## Ta2TiGe6 [#21], +1.6% strain applied along the [001] axis
r2SCAN results
calculated band gap: 0.0 eV

## Ir6VTi [#187], at 20 GPa
HSEsol results
calculated band gap: 0.0 eV

## lithium iodate (LiIO3) [#173], -1% strain applied along the [0001] axis
HSE06@PBE results
calculated band gap: 4.6 eV
lab value: unstrained LiIO3 (P63): band gap = 4.43 eV (experimental indirect gap at room temperature)

## Hg3BeS4 [#215]
HSE06 results
calculated band gap: 1.3 eV

## SnPbS2 [#2]
r2SCAN+rVV10 results
calculated band gap: 0.8 eV
lab value: SnPbS2 (Pnma): optical gap = 1.05 eV

## C3S8 [P-1]
LDA results
calculated band gap: 1.3 eV

## Al8Cu [#139]
HSEsol results
calculated band gap: 0.0 eV

## Ni2CeP2 [#139]
LDA (VWN) results
calculated band gap: 0.0 eV

## ordered Cd0.6Hg0.4S0.6Te0.4 [#119]
HSE06 results
calculated band gap: 0.7 eV

## AlInBAs3 [#156], P3m1-ordered, unlike-pair fraction 50%
LAK results
calculated band gap: 0.3 eV

## BeCd3S2Te2 [#6], +1.5% biaxial strain in (001), no Poisson relaxation
LC-ωPBE results
calculated band gap: 6.1 eV

## ordered In0.5Al0.5BP2 [#121]
PBEsol results
calculated band gap: 0.5 eV

## SnGaPt2Ca [#129]
N12-SX results
calculated band gap: 0.0 eV

## ordered BaCaHgAs0.5P0.5Bi [#8]
r2SCAN0 results
calculated band gap: 1.0 eV

## BiSb7O12 [#1]
HSE06+D3(BJ) results
calculated band gap: 3.1 eV

## C6H14Fe2N4O4S2 [#2]
HSE06+D3 results
calculated band gap: 2.6 eV

## GaMnHf4 [#124]
HISS+SOC results
calculated band gap: 0.0 eV

## FeW2B2 [#127]
PBEsol+SOC results
calculated band gap: 0.0 eV

## Ag5PO4Te [#129]
PBEsol results
calculated band gap: 0.3 eV

## Al2Ni2PtCu [#38], -1.6% strain applied along the [001] axis
HSE06 results
calculated band gap: 0.0 eV

## MnCrSe4 [#12]
PBEsol results
calculated band gap: 0.0 eV

## Na5HF4 [#12], (010) in-plane biaxial strain of -0.5%
PBEsol results
calculated band gap: 4.2 eV

## HgSnS2 [#166], at 1.5 GPa
r2SCAN results
calculated band gap: 0.0 eV

## ZnCaAsI [#166], [1-100]–[0001] shear strain: +5.4%
r2SCANh results
calculated band gap: 1.6 eV

## C4H10NO5Re [Pca21], at 1 GPa
r2SCAN+D3(BJ) results
calculated band gap: 4.2 eV

## C18H10F3NO6S4 [#2], at 3 GPa
PBE0 results
calculated band gap: 2.4 eV

## Ti2BN [Cmcm], -1.5% uniaxial strain along [010]
r2SCAN results
calculated band gap: 0.0 eV

## H4Pb2CuO4I2 [#99]
evGW@r2SCAN results
calculated band gap: 3.6 eV

## PdZrSr2O6 [#123], P4/mmm-ordered, unlike-pair fraction 67%
r2SCAN results
calculated band gap: 0.0 eV

## sulfur (S) [#154], at 1.5 GPa
r2SCAN0 results
calculated band gap: 4.0 eV
lab value: S (native sulfur, Fddd) at ambient pressure: band gap = 2.6 eV (approximate)

## Na2CsAsSe4 [#121]
DD-PBE0 results
calculated band gap: 2.7 eV

## Mo2WPt6Cu3 [Cmmm], -2% biaxial strain in the (001) plane
HSE06 results
calculated band gap: 0.0 eV